Formula	Symmetry	System	Theory	Remark	Result	experimental value
Ag6GeCrS8	Pm	-1% biaxial strain in the (010) plane	DFT (LDA)	-	calculated E_g (direct) 0.549 eV	-
YLuO3	P3m1	-	DFT-PBE	without LO-TO splitting	highest Γ-point phonon frequency 502 cm^-1	-
SnGeSi4N8	Pm	-1.2% uniaxial strain along [100]	DFT-PBE	-	unit-cell parameter a 7.791 Å; unit-cell parameter b 3.040 Å; c 7.968 Å; density 4.175 g/cm^3; mean distance to the closest neighbouring atom 1.769 Å; smallest first-neighbour distance of tin 1.958 Å	-
diamond cubic Si	Fd-3m	-	rSCAN	-	Hill shear modulus 69.72 GPa; VRH Young's modulus 168.8 GPa; elastic constant C11 169.1 GPa; elastic constant C12 61.30 GPa; elastic constant C44 82.81 GPa	shear modulus = 66.5 GPa, Young's modulus = 160 GPa (298 K), C11 = 165.64 GPa (diamond, single crystal), C12 = 63.9 GPa (diamond, 300 K), C44 = 80 GPa (single crystal, 300 K)
ordered Sn0.25Ge0.75	Cm	-	DFT-PBEsol	-	unit-cell parameter a 13.79 Å; unit-cell parameter b 4.155 Å; c 11.86 Å; density 5.446 g/cm^3; mean distance to the closest neighbouring atom 2.511 Å; β angle of the conventional unit cell 115.0 °	-
NdCo4B	P6/mmm	-	DFT-PBE	-	formation energy from the elements -0.22 eV per atom	-
ZnSe	F-43m	on the lattice of ZnS	revPBE	-	calculated E_g (direct) 2.117 eV	unstrained ZnSe (wurtzite, P63mc): band gap = 2.8 eV
cesium silver antimony bromide (Cs2AgSbBr6)	Fm-3m	on the lattice of Cs2AgSbCl6	PBE+D3(BJ)	-	calculated E_g (direct) 1.845 eV	-
ordered Hg0.5Zn0.5S0.875Se0.125	P3m1	-	r2SCAN+D4	-	calculated band gap 0.46 eV	-
zirconium mononitride (ZrN)	P6_3/mmc	+1% uniaxial strain along [0001], other dimensions held	DFT-PBEsol	-	D(E) averaged from about 0.2 eV below to about 0.2 eV above E_F 0.275 states/eV per atom; strain energy 2.028 meV/atom; uniaxial stress (tension positive) 5.312 GPa	-
hafnium mononitride (HfN)	P6_3mc	at 5 GPa	PET-MAD-S 1.6 (machine-learned potential)	-	enthalpy relative to the P63/mmc phase 399.4 meV/atom	-
LaYAl2O6	P4/mmm	-	TPSS	doubtful	harmonic mean of the directional hole effective masses 0.839 m_0	-
PtNi3Al4	Cmmm	+4.5% shear strain between [001] and [010]	rev-vdW-DF2	-	D(E) averaged from about 0.2 eV below to about 0.2 eV above E_F 0.371 states/eV per atom	-
MgHfO3	R3m	-	DFT-PBE	-	density 5.893 g/cm^3; mean distance to the closest neighbouring atom 1.998 Å; unit-cell parameter a 5.726 Å; c 7.467 Å	-
VMo2C3	P-6m2	-	DFT-PBEsol	-	D(E) averaged from about 0.4 eV below to about 0.4 eV above E_F 0.482 states/eV per atom	-
ordered SnS0.5Se1.5	P3m1	at 3 GPa	PBE+D3(BJ)	-	unit-cell parameter a 3.753 Å; c 11.28 Å; density 6.112 g/cm^3; mean distance to the closest neighbouring atom 2.662 Å; smallest first-neighbour distance of tin 2.603 Å; maximum first-shell bond length around tin 2.697 Å	-
ordered Ti0.5Hf0.5Si	Pmmm	-	DFT-PBE	-	formation energy from the elements -0.48 eV per atom	-
Ag2HgSiO4	Pc	-0.8% uniaxial strain along [010]	DFT-PBEsol	-	strain energy 0.191 meV/atom; uniaxial stress (tension positive) -0.451 GPa	-
Pb2SnHgTe4	P4/mmm	+4.5% biaxial strain in the (110) plane	DFT-PBE	-	D(E) averaged from about 0.2 eV below to about 0.2 eV above E_F 0.337 states/eV per atom	-
YSc3Al3N7	I4mm	-	DFT-PBE	-	formation energy from the elements -1.45 eV per atom	-
ordered ZrS1.5Se0.5	P3m1	-	PBE+D3(BJ)	-	formation energy from the elements -1.43 eV per atom	-
ordered PbZr0.5Ti0.5O3	Pmm2	+1.6% biaxial strain in the (001) plane, other dimensions held	DFT-PBEsol	-	calculated band gap 2.27 eV	-
wurtzite Si0.5Ge0.5	P6_3mc	-1.2% biaxial strain in the (11-20) plane	PET-OMAD-S (machine-learned potential)	-	mean atomic volume 20.9 Å^3/atom	-
Cu2SbBr	P3m1	at 2 GPa	PBE+D3(BJ)	-	D(E) averaged from about 0.4 eV below to about 0.4 eV above E_F 0.385 states/eV per atom	-
Ta2In3	P4/m	-	DFT-PBEsol	-	mean atomic volume 19.5 Å^3/atom	-
beta-strontium disilicide	I4_1/amd	+1.5% biaxial strain in the (001) plane, other dimensions held	LDA (VWN)	-	D(E) averaged from about 0.2 eV below to about 0.2 eV above E_F 0.294 states/eV per atom	-
ferrous selenide (FeSe)	Cmme	+1% biaxial strain in the (001) plane	rev-vdW-DF2	-	maximum first-shell bond length around iron 2.616 Å; out-of-plane strain ε_⊥ for the (001) orientation -0.983 %	-
MnP-type platinum monogermanide	Pnma	+0.5% biaxial strain in the (001) plane	DFT-PBEsol	-	mean atomic volume 16.2 Å^3/atom	unstrained PtGe (Pnma): volume = 16.08 Å³/atom (diffraction)
trigonal tellurium	P3_121	+1.5% biaxial strain in the (11-20) plane	PBE+D3(BJ)	-	minimum optical phonon frequency ω_min at the Γ point (imaginary modes negative) 76.92 cm^-1	-
PbAl2S4	Cccm	+2% biaxial strain in the (001) plane	DFT-PBEsol	-	maximum first-shell bond length around aluminum 2.302 Å; out-of-plane strain ε_⊥ for the (001) orientation -1.392 %	-
ordered Hf0.8Zr0.2S2	-	isolated sheet, +2% uniaxial strain in its plane, at right angles to a shortest lattice vector	DFT-PBE	-	conduction band minimum below the vacuum level 5.21 eV	-
Zn2STe	P-4m2	-2.25% biaxial strain in the (110) plane	DFT-PBEsol	-	conduction-band effective mass 0.13 m_0	-